Computed values

Cd4SnGeSi2N8 (space group P1, #1) / PET-OMAD-S (machine-learned potential) / lowest optical phonon at the zone centre (negative if imaginary) 83.68 cm⁻¹
HfSeTe (space group P3m1, #156), uniaxially strained by +2% along [11-20] / PBE+D3(BJ) / lattice constant a 3.792 Å / lattice constant c 19.08 Å / density 7.982 g/cm³ / mean distance to the nearest neighbour 2.753 Å / shortest distance from Hf to its first shell of neighbours 2.656 Å / longest distance from Hf to its first shell of neighbours 2.887 Å
WVSe4 (space group P-6m2) / vdW-DF-cx / density of states within about 0.2 eV of the Fermi level 0.247 states/eV per atom / spin polarisation near the Fermi level -34.42 % / largest spin moment on one atom 0.956 μB
CoVSe4 (space group Cmmm) / SevenNet-0 (machine-learned potential) / volume 19.3 Å³/atom
Pb4SSe2Te (space group Pmm2, #25) / GGA-PBEsol / longest distance from Pb to its first shell of neighbours 3.278 Å
WMoCo6 (space group P-6m2, #187), uniaxially strained by +2% along [0001] / GGA-PBE / mean transverse strain -0.440 %
ScInAl2N4 (space group Pm, #6) / revPBE / calculated smallest direct gap 2.397 eV
Ga2PCl (space group R3m) / rev-vdW-DF2 / lattice constant a 3.891 Å / lattice constant c 23.30 Å / density 3.357 g/cm³ / mean distance to the nearest neighbour 2.472 Å
NiRuAl6 (space group P-6m2, #187) / PET-OMat-S (machine-learned potential) / formation energy -0.43 eV/atom
Ru2IrNiSi8 (space group P2/m, #10), biaxially strained by -1% in the (001) plane / GGA-PBEsol / density of states within about 0.4 eV of the Fermi level 0.411 states/eV per atom / energy relative to the unstrained cell 1.183 meV/atom / mean in-plane stress, positive in tension -1.065 GPa
B2 AuMn / rVV10 (remark: not the ground state) / magnetic moment 2.03 μB/atom
zinc monoxide / GW (G0W0@PBE) / calculated band gap 1.74 eV [lab value: band gap 3.2 eV (wurtzite)]
Mn2Fe3Ni3 (space group Pmm2, #25) / PET-OMat-S (machine-learned potential) / formation energy 0.02 eV/atom
marcasite-type RuAs2 (space group Pnnm), at 16 GPa / GGA-PBEsol / volume 15.3 Å³/atom [lab value: RuAs2 (Pnnm) at ambient pressure: volume 16.61 Å³/atom (diffraction)]
EuPb3 (space group P4/mmm, #123) / MACE-MPA-0 (machine-learned potential) / formation energy -0.38 eV/atom [lab value: EuPb3 (AuCu3 type, Pm-3m): formation enthalpy -41.94 kcal/mol (298 K, DTA)]
L10 NiFe (space group P4/mmm), at 6 GPa / EAM (force field) / volume 10.1 Å³/atom [lab value: NiFe (P4/mmm) at ambient pressure: volume 11.49 Å³/atom (diffraction)]
Zr4RuPt3Si4 (space group Pm, #6) / revPBE (remark: doubtful: it includes the strain energy of another functional's geometry) / formation energy -1.10 eV/atom
HfZr2SiS8 (space group Pmm2) / GGA-PBEsol / density of states within about 0.4 eV of the Fermi level 0.332 states/eV per atom
rock-salt sodium hydride, biaxially strained by +0.5% in the (001) plane / GGA-PBEsol / energy relative to the unstrained cell 0.089 meV/atom / mean in-plane stress, positive in tension 0.247 GPa
MgZn2Te3 (space group P3m1, #156), biaxially strained by +0.8% in the (11-20) plane / GGA-PBEsol / energy relative to the unstrained cell 0.868 meV/atom / mean in-plane stress, positive in tension 0.638 GPa
CdSMoO6, 2D form / r²SCAN / ionization potential 9.14 eV
WSSe (space group P-3m1), -1.5% uniaxial strain along [11-20] / GFN1-xTB (tight binding) / calculated smallest direct gap 2.167 eV [lab value: WSSe (alloy, P63/mmc): optical gap 1.77 eV (1 layer, micro-photoluminescence peak)]
Pd3IrPt2Ge3 (space group Pm, #6), +3% (010) biaxial strain, out-of-plane dimension fixed / r²SCAN / mean distance to the nearest neighbour 2.534 Å / shortest distance from Pd to its first shell of neighbours 2.517 Å / longest distance from Pd to its first shell of neighbours 3.265 Å
CsSnCl2Br perovskite (space group P4/mmm, #123), biaxially strained by +1% in the (001) plane / GGA-PBEsol / energy relative to the unstrained cell 1.488 meV/atom / mean in-plane stress, positive in tension 0.617 GPa